Simulation summary

HSE gives vacancy-ordered double perovskite cesium hexachlorotellurate(IV) [Fm-3m, no. 225] a calculated energy band gap of 3.44 eV. In experiments on it, the optical gap is 3.15 eV (powder, 300 K, UV-vis absorption). r²SCAN gives hexagonal boron nitride (-3% (0001) biaxial strain) a m_e* of 0.55 m_e. rVV10 predicts that WMoO6 [Pm] (+1.5% biaxial strain in the (001) plane) (remark: doubtful) has a m_e* of 1.05 m_e. GGA-PBEsol gives Al4AsSb3 [I-42m, no. 121] (biaxially strained by +2.4% in the (001) plane, cell otherwise fixed) a m_e* of 0.11 m_e. LDA predicts that Al2InGaO6 [P-3m1] has a directionally averaged hole effective mass (harmonic mean) of 1.549 m_e. GGA-PBEsol gives Ta3VO10 [Amm2] (remark: doubtful: the cell's symmetry or starting geometry may have kept it from a lower structure) a frequency of the lowest Γ-point optical mode (negative values denote imaginary frequencies) of -107.5 cm-1, a ⟨ε_∞⟩ of 4.730 and a direction-averaged n(0) of 2.175. PET-OMAD-S (machine-learned potential) predicts that HfRhSiP [P4/nmm, no. 129] has a C11 of 137.4 GPa, a C12 of 291.2 GPa, a C13 of 98.77 GPa, a C33 of 229.6 GPa and a C44 of 101.6 GPa. rigid-ion Morse (force field) gives SrFe2TiO6 [R3, no. 146] a C44 of 69.37 GPa, an isotropic Poisson ratio (VRH) of 0.304, an isotropic aggregate V_P of 7.320 km s⁻¹, an aggregate shear-wave velocity V_S of 3.888 km s⁻¹ and a θ_D^el of 574.9 K. PET-MAD-S 1.6 (machine-learned potential) predicts that Cs2Te (dicesium telluride) [P63/mmc, no. 194] has a formation enthalpy of -1.24 eV atom⁻¹. In the lab, Cs2Te (Pnma) shows a formation enthalpy of -361.42 kJ/mol (solution calorimetry). PBE+D3(BJ) gives BiSbSe2Te [R3m] a cell volume per atom of 28.9 Å^3/atom. GGA-PBEsol gives MnS (manganous sulfide) [R-3m, no. 166] (+1.5% (10-10) biaxial strain) an ε_zz (z normal to the (10-10) plane) of -1.114 %. SevenNet-0+D3(BJ) (machine-learned potential) gives Ga2TeSe [R3m] (at 8 GPa) a cell volume per atom of 22.9 Å^3/atom. Stillinger-Weber (force field) gives HgCd3S2Se2 [P3m1] a frequency of the lowest Γ-point optical mode (negative values denote imaginary frequencies) of 46.40 cm-1. r²SCAN gives TaNb2C3 [P-6m2] (remark: doubtful: it includes the strain energy of another functional's geometry) a formation enthalpy of -0.59 eV atom⁻¹. r²SCAN gives a sheet of FeSe (-2% uniaxial strain along a shortest lattice vector) (remark: doubtful) an electronic density of states near the Fermi level (within about 0.2 eV) of 0.693 states/eV per atom. LDA predicts that SbTaAs2Cl2 [P3m1, no. 156] (at p = 8 GPa) has an electronic density of states near the Fermi level (within about 0.2 eV) of 0.537 states/eV per atom. GGA-PBE predicts that a sheet of GaTe has a directionally averaged hole effective mass (harmonic mean) of 1.781 m_e. rSCAN predicts that Sn3Se2Te [P-3m1, no. 164] (+1.5% (0001) biaxial strain) has a ΔE vs. the undeformed cell of 2.948 meV/atom and an average in-plane stress (σ_xx + σ_yy)/2 (tensile > 0) of 1.096 GPa. PW91 gives willemite-II trisilicon tetranitride a relative energy vs. the P31c polymorph of 87.81 meV/atom. LDA gives WMoS2Te2 [P-6m2, no. 187] a formation enthalpy of -0.60 eV atom⁻¹. optB88-vdW gives CuTaS3 [Pnma] (-1% biaxial strain in the (001) plane) a calculated energy band gap of 0.29 eV. When unstrained CuTaS3 (Pnma) is measured, the band gap is 1.24 eV (photoluminescence). SevenNet-l3i5 (machine-learned potential) gives KLaTa2O6 [P4/mmm, no. 123] a C44 of 41.26 GPa. PET-OMAD-S (machine-learned potential) gives Sc3TiN4 [Pm-3m] (-1.5% biaxial strain in the (110) plane) a cell volume per atom of 10.3 Å^3/atom. r2SCAN+D4 predicts that LiF [Fm-3m] (+0.8% uniaxial strain along [001]) (remark: doubtful) has a directionally averaged hole effective mass (harmonic mean) of 2.631 m_e.